Computed values

With PET-MAD-S 1.6+D3(BJ) (machine-learned potential), we obtain for InAlSbAs [R3m] a frequency of the lowest Γ-point optical mode (negative values denote imaginary frequencies) of 43.26 cm^-1. Calculations on cubic antiperovskite Sr3SnO with HSEsol yield a calculated band gap Eg of 0.2 eV. With r2SCAN, we obtain for B1 MgTe a volume per atom of 26 Å^3/atom. Experiment gives MgTe (P63mc) a volume of 32.42 Å³/atom (diffraction). Calculations on Sc2GaAl3N6 [Cm] (uniaxially strained by -1% along [001]) with PBEsol (remark: doubtful) yield a harmonic average of the effective mass of holes over crystal directions of 2.485 m_0. With MACE-MPA-0 (machine-learned potential), we obtain for HfZrSnSiSe8 [Pmmm] (remark: without LO-TO splitting) a top zone-centre optical mode of 270 cm^-1. Calculations on ScAl3O6 [Cm] with PBEsol yield a static dielectric constant ε0 of 11. With r2SCAN, we obtain for CuAu-ordered GaInSb2 (at a pressure of 1.5 GPa) a lattice parameter a of 4.437 angstrom, a length of lattice vector c of 6.312 angstrom, a volumetric mass density of 5.721 g/cm3, a ⟨dNN⟩ of 2.692 angstrom and a mean bond length between the Sb site and its 4 nearest neighbours of 2.724 angstrom. Calculations on TaP [P-6m2] with optB88-vdW yield a volume per atom of 16 Å^3/atom. With r2SCAN, we obtain for Co3Pd3In2Sn2 [Pmm2] (on the lattice of Co3Pd3In2Bi2) a total magnetic moment per atom of 0.5 μ_B/atom. With HSE06@PBE, we obtain for ZnSO4 [Pnma] a calculated band gap Eg of 6.1 eV. With PBEsol, we obtain for M'-LuTaO4 a CBM effective mass of 1.88 m_0. With CHGNet 0.3.0+D3(BJ) (machine-learned potential), we obtain for AlSb [F-43m] a volume per atom of 29 Å^3/atom. As measured, it has a volume of 28.86 Å³/atom (diffraction). With PBE, we obtain for CaCuFe4O8 [R3m] a volume per atom of 11 Å^3/atom. With GFN1-xTB (tight binding), we obtain for BN [F-43m] (-1.6% biaxial strain in the (001) plane) a calculated band gap Eg of 9.9 eV. In the lab, unstrained BN (zincblende, F-43m) shows a band gap of 6.4 eV (300 K). Calculations on rock-salt CdS [Fm-3m] with PBE yield a total energy per atom referenced to the wurtzite (B4) structure of 136.7 meV atom⁻¹. Calculations on HfTa2Ge6 [C222] with r2SCAN yield a volume per atom of 16 Å^3/atom. Calculations on Sn2GeSi [P3m1] with PBE (remark: doubtful: it includes the strain energy of another functional's geometry) yield an E_form of 0.1 eV atom⁻¹. Calculations on ScLuO3 [P3m1] with PBE yield a static dielectric constant ε0 of 24. Calculations on alpha-Ti [P63/mmc] ((0001) plane strained biaxially by +1%) with PBE yield an out-of-plane strain normal to (0001) of -0.857 %. Calculations on Ti2Cl3I3 [Amm2] (uniaxially strained by +0.5% along [100]) with PBE+D3(BJ) yield a total magnetic moment per atom of 0.0 μ_B/atom. Calculations on a two-dimensional crystal of WMoTe4 (ε_biax = -0.8% in plane) with LDA yield a calculated minimum direct band gap of 1.248 eV. With HSE06@PBE, we obtain for YBi2O4Cl [P4/mmm] (+0.75% uniaxial strain along [001]) a calculated band gap Eg of 2.5 eV. Experimentally, unstrained YBi2O4Cl (P4/mmm) has a band gap of 2.5 eV (powder, diffuse reflectance). With r2SCAN+D3(BJ), we obtain for tetragonal BiOI [P4/nmm] (+0.8% biaxial strain in the (001) plane) a total energy per atom referenced to zero strain of 1.219 meV atom⁻¹ and an average in-plane stress (tensile positive) of 1.063 GPa. With WC, we obtain for Sr2HfSnO6 [I4/m] (remark: doubtful: it includes the strain energy of another functional's geometry) an E_form of -3.0 eV atom⁻¹. With HSE06, we obtain for WS2 [P63/mmc] (+1.5% uniaxial strain along [1-100]) a calculated minimum direct band gap of 2.232 eV. When unstrained WS2 (P63/mmc) is measured, the smallest direct gap is 1.98 eV (300 K, A exciton transition energy, exciton binding not added). Calculations on Cs4CdNi3F12 [R-3m] with PBEsol yield a total magnetic moment per atom of 0.3 μ_B/atom. Calculations on Zr2Se3Te [Cm] ((100) plane strained biaxially by +0.5%) with LDA yield a calculated band gap Eg of 0.0 eV. With PBEsol, we obtain for AlN (uniaxially strained by -1.6% along [11-20]) a volume per atom of 10 Å^3/atom. In the lab, unstrained AlN (P63mc) shows a volume of 10.43 Å³/atom (diffraction). Calculations on Mn2PCl [P3m1] (FM ordering) with PBEsol yield a lattice parameter a of 3.159 angstrom, a length of lattice vector c of 7.471 angstrom, a volumetric mass density of 4.535 g/cm3 and a ⟨dNN⟩ of 2.251 angstrom. Calculations on B3 AlP (+2.4% biaxial strain in (110), no Poisson relaxation) with GFN1-xTB (tight binding) (remark: without LO-TO splitting) yield a top zone-centre optical mode of 346 cm^-1. Experiment gives unstrained AlP (zincblende, F-43m) a zone-centre TO phonon of 439.4 cm⁻¹ (single crystal). With LDA, we obtain for a sheet of Sb2Te3 (+0.8% uniaxial strain along a shortest lattice vector) a CBM depth below vacuum of 4.4 eV. Calculations on Rb2Pd3Te4 [Fddd] (+1% uniaxial strain along [100]) with MACE-MPA-0 (machine-learned potential) yield a total energy per atom referenced to zero strain of 0.155 meV atom⁻¹ and a uniaxial stress (tension positive) of 0.157 GPa.